1. Sn3CaBa2O9 (P-3m1, no. 164): PBEsol cell volume per atom 14 Å^3/atom
2. RuMoSi (P-62m, no. 189): PBE cell volume per atom 14 Å^3/atom
3. TiZrO4 (Cmmm, no. 65), -1.6% biaxial strain in the (100) plane: PBEsol cell volume per atom 11 Å^3/atom
4. AuOsYLu (F-43m, no. 216): r²SCAN cell volume per atom 20 Å^3/atom
5. Hf3C2N (C2/m): revTPSS cell volume per atom 12 Å^3/atom
6. low quartz (SiO2), -1.2% biaxial strain in the (0001) plane: PET-OMat-S (machine-learned potential) cell volume per atom 13 Å^3/atom; vs lab value: unstrained SiO2 (P3121): volume 12.58 Å³/atom (diffraction)
7. Sn2Cu2AuAg3 (Amm2, no. 38): rSCAN cell volume per atom 17 Å^3/atom
8. Ag8YK (C2/m, no. 12), -1.5% biaxial strain in the (001) plane: MACE-MPA-0 (machine-learned potential) cell volume per atom 23 Å^3/atom
9. AlIn6Sb7 (R3, no. 146), -2.4% biaxial strain in the (0001) plane: PBE cell volume per atom 34 Å^3/atom
10. In4TeSe2S (P3m1, no. 156): LDA cell volume per atom 29 Å^3/atom
11. CaCdPI (Pmm2), at 1 GPa: r²SCAN cell volume per atom 35 Å^3/atom
12. TiW (Pm-3m), -2.4% uniaxial strain along [111]: PBE cell volume per atom 16 Å^3/atom
13. D023 ZrAl3 (I4/mmm): PBEsol cell volume per atom 17 Å^3/atom; vs lab value: volume 17.26 Å³/atom (diffraction)
14. Cu3ScSe3 (R-3, no. 148), at 5 GPa: PBEsol cell volume per atom 17 Å^3/atom
15. ZnLa4As4O (P-43m, no. 215): PBEsol cell volume per atom 24 Å^3/atom
16. W3ZrC4 (R-3m, no. 166): vdW-DF cell volume per atom 11 Å^3/atom
17. SnSiMoO6 (R3, no. 146): rev-vdW-DF2 cell volume per atom 11 Å^3/atom
18. SnNiAg2 (Fm-3m, no. 225): PBEsol cell volume per atom 16 Å^3/atom
19. NaCsSe (P4/nmm): PBEsol cell volume per atom 37 Å^3/atom; vs lab value: volume 33.56 Å³/atom (diffraction)
20. Mo4SSe7 (Cm, no. 8): PET-MAD-S 1.6+D3(BJ) (machine-learned potential) cell volume per atom 20 Å^3/atom
21. RbKDy2S4 (C2/m), -1% biaxial strain in the (001) plane: SevenNet-0 (machine-learned potential) cell volume per atom 27 Å^3/atom
22. Ga2B2N3P (P-6m2): rev-vdW-DF2 cell volume per atom 15 Å^3/atom
23. α-PbO2-type MgH2: PBE cell volume per atom 10 Å^3/atom; vs lab value: MgH2 (P42/mnm): volume 10.27 Å³/atom (diffraction)
24. TiO2 (Pnma, no. 62): PBEsol cell volume per atom 17 Å^3/atom; vs lab value: TiO2 (P42/mnm): volume 10.39 Å³/atom (diffraction)
25. MgGa2SiO6 (P-6m2): MACE-MPA-0+D3(BJ) (machine-learned potential) cell volume per atom 10 Å^3/atom
26. AlB4As5 (R3m): PBEsol cell volume per atom 15 Å^3/atom
27. AlScLa2O6 (P4/mmm, no. 123), at 10 GPa: PBEsol cell volume per atom 11 Å^3/atom
28. MoReO6 (P4/nmm, no. 129): PET-MAD-S 1.6 (machine-learned potential) cell volume per atom 13 Å^3/atom
29. FeSr2I6 (Fm-3m, no. 225), at 6 GPa: PET-OMat-S (machine-learned potential) cell volume per atom 30 Å^3/atom
30. MoTaN2 (P3m1, no. 156): PBE cell volume per atom 13 Å^3/atom
31. TiZrSr2O6 (I4/m, no. 87), +1.5% biaxial strain in the (110) plane: PBE cell volume per atom 13 Å^3/atom
32. Al3GaP3As (R3m, no. 160), +2.4% uniaxial strain along [0001]: LDA cell volume per atom 21 Å^3/atom